Computed values

formula & symmetry & system & functional & remark & result & lab value \\
\hline
In$_2$GaAlTe$_4$ & C2, #5 & - & MN15-L & - & theoretical smallest direct gap 1.179 eV & - \\
SnSiO3 & R-3 & - & DFT-PBEsol & - & ΔH$_f$ -2.27 eV/atom & - \\
ordered Sn$_{0.5}$Si$_{0.5}$O$_2$ & Cmmm, #65 & +1% uniaxial strain along [001] & WC & - & theoretical smallest direct gap 2.087 eV & - \\
chalcostibite copper antimony disulphide & - & -1% biaxial strain in the (001) plane & DFT-PBEsol & - & softest optical mode frequency at q = 0 (negative if unstable) 30.36 cm-1; average κ$_L$ at 300 K 3.327 W/m-K; isotopically pure lattice thermal conductivity κ$_{pure}$ at 300 K, averaged over x, y and z 3.339 W/m-K & unstrained CuSbS2 (Pnma): thermal conductivity = 1.5 W/(m K) (300 K) \\
CuSiP$_2$ & I$\bar{4}$2d, #122 & - & PET-MAD-S 1.6 (machine-learned potential) & - & volume 17.7 Å³ per atom & - \\
strontium metasilicate (SrSiO$_3$) & P2$_1$2$_1$2$_1$, #19 & - & DFT-PBEsol & - & softest optical mode frequency at q = 0 (negative if unstable) 54.62 cm-1; mean high-frequency relative permittivity 2.955; orientationally averaged refractive index in the long-wavelength limit 1.719 & SrSiO3 (monoclinic): refractive index = 1.637 (at 589 nm, larger of two listed indices) \\
MgZnO2 & R3m & - & r2SCAN0 & - & theoretical energy band gap 4.45 eV & Mg0.5Zn0.5O (alloy): band gap = 4.5 eV (film, metastable solid solution) \\
AgPdSn$_2$ & P4/mmm, #123 & - & DFT-HSE06 & - & density of states N(E) averaged over approximately E$_F$ ± 0.2 eV 0.369 states/eV per atom; avg. Fermi velocity v$_F$ 7.566 10⁵ m/s; second-order elastic constant C$_{11}$ 91.12 GPa; second-order elastic constant C$_{12}$ 61.91 GPa; second-order elastic constant C$_{13}$ 66.19 GPa; second-order elastic constant C$_{33}$ 94.76 GPa & - \\
Cs2Y2MgZnSe6 & Amm2 & - & DFT (LDA) & doubtful: it includes the strain energy of another functional's geometry & ΔH$_f$ -1.50 eV/atom & - \\
In$_3$Al$_2$SbTe$_6$ & C2/m, #12 & - & SevenNet-0 (machine-learned potential) & - & compression modulus 32 GPa & - \\
Cs2AgAlCl6 & Fm-3m & - & PBEsol+D3(BJ) & - & mean high-frequency relative permittivity 3.451; orientationally averaged refractive index in the long-wavelength limit 1.858; extraordinary minus ordinary refractive index 0.000 & - \\
CaRuPb2O6 & R-3 & - & DFT-PBEsol & - & volume 13.5 Å³ per atom & - \\
Mg$_4$SSe$_2$Te & Pmm2, #25 & - & DFT-HSE06 & - & ΔH$_f$ -1.33 eV/atom & - \\
TiP2O6F2 & P-3m1 & -0.75% biaxial strain in the (0001) plane & DD-RSH-CAM & - & theoretical energy band gap 6.82 eV & - \\
ordered Sn$_{0.25}$Ge$_{0.75}$S & P3m1, #156 & - & DFT-HSE06 & - & theoretical energy band gap 0.70 eV & Sn0.25Ge0.75S (Pnma): band gap = 1.4 eV (nanostructure, diffuse reflectance) \\
Ca$_3$W$_2$N$_6$ & I4/mmm, #139 & -1.2% biaxial strain in the (001) plane & PET-MAD-S 1.6 (machine-learned potential) & - & volume 13.2 Å³ per atom & - \\
SrRhSi & P4/nmm, #129 & on the lattice of SrCoSi & HISS+SOC & - & density of states N(E) averaged over approximately E$_F$ ± 0.2 eV 0.386 states/eV per atom & - \\
HfSi5C6 & R3 & +3% biaxial strain in the (0001) plane & DSH & - & theoretical energy band gap 2.23 eV & - \\
Sn$_4$As$_7$N & R3, #146 & - & DFT-PBEsol & doubtful: the cell is unstable against strain in DFT & second-order elastic constant C$_{11}$ 78.86 GPa; second-order elastic constant C$_{12}$ 58.80 GPa; second-order elastic constant C$_{13}$ 42.05 GPa; second-order elastic constant C$_{33}$ 99.06 GPa; second-order elastic constant C$_{44}$ -0.28 GPa & - \\
ordered CdS$_{0.6}$Te$_{0.4}$ & I$\bar{4}$m2, #119 & -2.25% uniaxial strain along [001] & DFT-HSE06 & - & theoretical smallest direct gap 1.402 eV; ΔE vs. the undeformed cell 1.112 meV atom⁻¹; σ$_{uniaxial}$ (tensile > 0) -0.526 GPa & - \\
Au$_8$SeF$_6$ & R$\bar{3}$, #148 & - & DFT-r2SCAN & - & a-axis lattice constant 8.028 angstrom; avg. NN distance at the Se site (6 neighbors) 2.604 angstrom & - \\
CS$_{14}$ & R$\bar{3}$m, #166 & at 1.5 GPa & r2SCAN+D3(BJ) & - & volume 23.2 Å³ per atom & CS14 (R-3m) at ambient pressure: volume = 25.30 Å³/atom (diffraction) \\
ordered K$_{0.5}$Li$_{2.5}$Bi & P3m1, #156 & - & DFT-PBEsol & - & volume 25.5 Å³ per atom & - \\
Pt$_2$NiAl$_3$ & R3m, #160 & - & DFT-HSE06 & - & volume 16.4 Å³ per atom & - \\